First-principles data

We ran PBEsol on Mg3Se2Te (P-3m1) and found that its E_form is -1.09 eV per atom. When trigonal PbSn5C6 (P3m1) is calculated with PBE0@PBE, the calculated band gap is 1.75 eV. We ran r2SCAN on monoclinic Sn4Ge4SeTe7 (Cm) and found that its reciprocal of the direction-averaged inverse hole effective mass is 0.146 m₀. When γ-titanium monohydride (P4_2/mmc) is calculated with PBEsol, the D(E) averaged from about 0.2 eV below to about 0.2 eV above EF is 0.564 states/eV per atom and the avg. Fermi velocity vF is 2.532 10⁵ m/s. We ran SevenNet-0 (machine-learned potential) on WMoN2 (Pmm2) and found that its bulk modulus B0 is 335 GPa. In the lab, YTaO4 (P2/c) shows a volume of 12.25 Å³/atom (diffraction). When M-yttrium tantalate (C2/c) is calculated with MACE-MPA-0 (machine-learned potential), the V/N is 12.7 A^3/atom. When orthorhombic SnSi7 (Amm2) ((001)-plane biaxial strain: +2%) is calculated with LAK, the V/N is 22.8 A^3/atom. When trigonal In3GaSe3S (P3m1) ((0001)-plane biaxial strain: -0.8%) is calculated with GW (G₀W₀@PBEsol), the calculated Eg (direct) is 1.168 eV. When tetragonal tellurium (P4/mmm) is calculated with PBEsol, the D(E) averaged from about 0.4 eV below to about 0.4 eV above EF is 0.577 states/eV per atom. When rhombohedral Na2Pb6BiSbO12 (R-3) is calculated with SevenNet-l3i5 (machine-learned potential), the lowest Γ-point phonon frequency excluding acoustic modes (imaginary reported as negative) is 30.84 1/cm. When orthorhombic Hf3Co2Si3 (Cmcm) is calculated with PBE, the net magnetization is 0.05 Bohr magnetons per atom. We ran LDA (VWN) on an atomically thin sheet of NaGaSSe (in the InGaSSe lattice) and found that its D(E) averaged from about 0.2 eV below to about 0.2 eV above EF is 1.456 states/eV per atom. When La2LuAlO6 (R3) is calculated with PBE, the E_form is -3.17 eV per atom. When WMoRu5Ir (Amm2) (+3.6% shear strain between [100] and [001]) is calculated with LDA, the D(E) averaged from about 0.2 eV below to about 0.2 eV above EF is 0.871 states/eV per atom, the strain energy is 11.38 meV per atom and the tangential stress is 7.242 GPa. We ran PBE on orthorhombic AlCu (Pmmn) and found that its maximum first-shell bond length around aluminum is 2.876 Å. When orthorhombic HfMoTiN3 (Imm2) is calculated with PBE (remark: doubtful: it includes the strain energy of another functional's geometry), the E_form is -1.33 eV per atom. When tetragonal MnNiAgGa (P4mm) is calculated with PBE, the a is 2.856 Å, the c-axis lattice parameter is 6.923 Å, the ρ is 8.562 g/cm³ and the average nearest-neighbor distance is 2.576 Å. When trigonal Cu2InGaO4 (P-3m1) is calculated with RPBE, the E_form is -1.11 eV per atom. When monoclinic In6AlAs7 (Cm) (under uniaxial strain of +0.8% in the [100] direction) is calculated with r²SCAN+D3(BJ), the calculated band gap is 0.34 eV. We ran PET-OMat-S (machine-learned potential) on tetragonal Fe2Ni4GeSi (P4/mmm) ((001)-plane biaxial strain: -1%) and found that its strain energy is 0.904 meV per atom and its mean in-plane stress (negative in compression) is -1.314 GPa. We ran LDA on monoclinic Sb4S3Te3 (C2/m) ((001)-plane biaxial strain: +2%) and found that its V/N is 28.6 A^3/atom. We ran BLYP on trigonal MgCu5O6 (P3m1) and found that its net magnetization is 0.01 Bohr magnetons per atom. We ran LDA on In2GaAlO6 (Cm) and found that its E_form is -2.24 eV per atom. We ran PBEsol on orthorhombic Ti3W3Ir2 (Pmm2) and found that its calculated band gap is 0.00 eV. When monoclinic ZrSiN2O (Cc) is calculated with PBEsol, the lowest Γ-point phonon frequency excluding acoustic modes (imaginary reported as negative) is 117.8 1/cm. We ran PBEsol on tetragonal Sn4SeTe3 (P4/mmm) ((001)-plane biaxial strain: -3%) (remark: without LO-TO splitting) and found that its highest-frequency Γ mode without LO–TO splitting is 121 1/cm. We ran PBE on HfTiSi4 (F222) (at 2.5 GPa) and found that its D(E) averaged from about 0.2 eV below to about 0.2 eV above EF is 0.346 states/eV per atom. In experiments on CsCdCl3 (P63/mmc), the optical gap is 4.75 eV (optical absorption). When cubic cesium cadmium chloride is calculated with PBE+D3, the calculated band gap is 1.76 eV. When hexagonal WMoS2Se2 (P-6m2) ((0001)-plane biaxial strain: -1.5%) is calculated with PBE+D3(BJ), the strain energy is 7.221 meV per atom and the mean in-plane stress (negative in compression) is -4.136 GPa. In experiments on Ag (Fm-3m) at ambient pressure, the volume is 17.06 Å³/atom (diffraction). When cubic silver (Fm-3m) (under an applied pressure of 4.5 GPa) is calculated with SCC-DFTB (tight binding), the V/N is 18.5 A^3/atom. When tetragonal Ag2IBr (P4/nmm) is calculated with PBE+D3, the V/N is 26.3 A^3/atom. When spinel tin nitride (under an applied pressure of 9 GPa) is calculated with LDA, the V/N is 12.2 A^3/atom.